DFT (PBEsol) run on SrCuP (space group #194) finished: volume = 20.2 Å³ per atom
DFT (PBEsol) run on niobium finished: volume = 17.5 Å³ per atom [measured: volume = 17.98 Å³/atom (diffraction)]
r2SCAN meta-GGA run on ε-TiH2 (space group I4/mmm) finished: volume = 7.1 Å³ per atom [measured: volume = 7.25 Å³/atom (diffraction)]
LAK run on iron monoantimonide (space group #194) (remark: not the ground state; doubtful) finished: volume = 20.5 Å³ per atom
Stillinger-Weber (force field) run on zinc-blende ZnSe (space group F-43m) finished: volume = 22.8 Å³ per atom [measured: volume = 22.55 Å³/atom (diffraction)]
PET-OMat-S (machine-learned potential) run on β-cristobalite SiO2 (space group I-42d) finished: volume = 15.6 Å³ per atom [measured: SiO2 (P3221): volume = 12.56 Å³/atom (298 K, diffraction)]
r2SCAN meta-GGA run on LaAg (space group #221) finished: volume = 27.8 Å³ per atom [measured: volume = 26.58 Å³/atom (diffraction)]
PET-OMAD-S (machine-learned potential) run on LaIrSi3 (space group I4mm) finished: volume = 17.7 Å³ per atom [measured: volume = 17.99 Å³/atom (diffraction)]
r2SCAN meta-GGA run on AuCu3-type YPt₃, biaxially strained by -1% in the (001) plane finished: volume = 17.0 Å³ per atom [measured: unstrained YPt3 (Pm-3m): volume = 16.84 Å³/atom (diffraction)]
DFT (PBEsol) run on Li2O (space group Fm-3m), at 10 GPa finished: volume = 7.3 Å³ per atom [measured: Li2O (Fm-3m) at ambient pressure: volume = 8.18 Å³/atom (diffraction)]
WC run on AgCuGe₂ (space group #164) finished: volume = 17.2 Å³ per atom
PW91 run on hcp Y (space group P63/mmc) finished: volume = 32.5 Å³ per atom [measured: volume = 33.18 Å³/atom (diffraction)]
DFT (PBEsol) run on gallium nitride, biaxially strained by +1.5% in the (0001) plane finished: volume = 11.6 Å³ per atom [measured: unstrained GaN (P63mc): volume = 11.52 Å³/atom (diffraction)]
r2SCAN meta-GGA run on B11 TiCu, 4.5 GPa finished: volume = 13.7 Å³ per atom [measured: TiCu (P4/nmm) at ambient pressure: volume = 14.22 Å³/atom (diffraction)]
PET-OMAD-S (machine-learned potential) run on Ca₃MgGe₂ (space group #224) finished: volume = 28.2 Å³ per atom
PBE+D4 run on rock-salt BaTe (space group Fm-3m), at 1 GPa finished: volume = 41.5 Å³ per atom [measured: BaTe (Fm-3m) at ambient pressure: volume = 42.62 Å³/atom (diffraction)]